Computed values

La3Pt2NiZnSn2 (Amm2), (010) surface, 12.9 Å film / r²SCAN+rVV10 / work function: 2.69 eV
NbTi5O12 (C2/m), neutral O vacancy (V_{O}) (site 4 of 5), 36-atom supercell, elemental reference states / r²SCAN+D3(BJ) (remark: doubtful: it includes the strain energy of another functional's geometry) / defect formation energy: 5.65 eV
wolframite-type magnesium tungsten oxide, Er atom occupying a W lattice site (Er_{W}), 1 of 4 replaced / GGA-PBEsol / lattice constant a: 4.714 Å / lattice constant b: 5.721 Å / lattice constant c: 5.031 Å / mean distance from the doped site to its 6 nearest neighbours: 2.114 Å / change in volume per atom: 3.389 %
VW, thin (100)-oriented layer, film thickness ~8 Å / r²SCAN (remark: doubtful) / work function: 3.64 eV
TaPdZn2(110) (P4/mmm), t_film = 8.1 Å / HSE12 (remark: doubtful: it includes the strain energy of another functional's geometry) / surface energy: 1.82 J/m²
Y3Ag2Si4 (C2/m), neutral Y vacancy (V_{Y}) (site 1 of 2), periodic cell with 27 atoms / HSE / density of states within about 0.4 eV of the Fermi level: 0.284 states/eV per atom
NaBaHgBi (F-43m) / PET-MAD-S 1.6+D3(BJ) (machine-learned potential) / shear modulus (Hill average): 7.44 GPa / Young's modulus (Hill average): 20.32 GPa / elastic constant C11: 48.55 GPa / elastic constant C12: 13.24 GPa / elastic constant C44: 3.80 GPa / Poisson's ratio (Hill average): 0.365
YbH2O2Cl (P21/m) / r²SCAN / volume: 11.7 Å³ per atom [experiment: volume 11.44 Å³/atom (141 K, diffraction)]
Lu2Si2O7 (P41212), neutral Si vacancy, 44-atom cell, from the pure elements / GGA-PBEsol / defect formation energy: 12.78 eV
δ-lithium metaaluminate(110), t_film = 9.6 Å / GGA-PBEsol / surface energy: 2.09 J/m²
Fr2AgInCl6 (Fm-3m), neutral Fr vacancy, 40-atom cell / LDA / largest spin moment on one atom: 0.094 μB
MgIrGe(001) (P4/nmm), t_film = 12.3 Å / HSE (remark: doubtful: it includes the strain energy of another functional's geometry) / surface energy: 0.86 J/m²
fluorite-type PtSn2, Ir atom occupying a Pt lattice site (Ir_{Pt}), 1 of 8 replaced / r²SCAN / lattice constant a: 6.457 Å / mean distance from the doped site to its 8 nearest neighbours: 2.764 Å / change in volume per atom: -1.087 %
ordered Cd0.2Zn0.8O (I-4m2), Bi atom occupying a Cd lattice site (Bi_{Cd}), 1 of 5 replaced / HSE / computed widest gap near the Fermi level: 2.016 eV / computed gap between filled and empty levels: 0.000 eV
Ta3Mo (P-1), neutral Ta-on-Mo antisite defect (Ta_{Mo}), periodic cell with 32 atoms / r²SCAN / density of states within about 0.4 eV of the Fermi level: 1.027 states/eV per atom
La3GeSe2 (Immm), neutral native Se interstitial (Se_{i}), 30-atom supercell, elemental reference states / SevenNet-0 (machine-learned potential) / defect formation energy: -0.02 eV
WSSe (Pm) / r²SCAN+D3(BJ) / volume: 19.3 Å³ per atom
NiIn6Bi2 (P-62m) / HSE (remark: doubtful: it includes the strain energy of another functional's geometry) / energy of formation: -0.01 eV per atom
Na2B2Se7 (P-1), neutral interstitial O atom (O_{i}), 44-atom supercell, elemental reference states / r²SCAN+rVV10 (remark: doubtful: it includes the strain energy of another functional's geometry) / defect formation energy: -1.46 eV
Sr4Li3AgTe4F4 (I-42m) / GAM / mean electron mass: 0.28 electron masses
Ca4Pd3PtIn2 (P1) / GGA-PBEsol / longitudinal speed of sound in a polycrystal: 3.948 km/s / transverse speed of sound in a polycrystal: 2.036 km/s / elastic Debye temperature: 241.3 K
corundum-type vanadium trioxide(11-20), t_film = 7.2 Å / HSE (remark: doubtful) / ionization potential: 5.12 eV
PtNi3(010) (C2/m), t_film = 7.8 Å / mBEEF / work function: 4.44 eV
cubic hafnium vanadate (Pa-3), In atom occupying a vanadium lattice site (In_{V}), 1 of 8 replaced / PBEsol+U / net spin moment of the cell: 2.001 μB / largest spin moment on one atom: 0.404 μB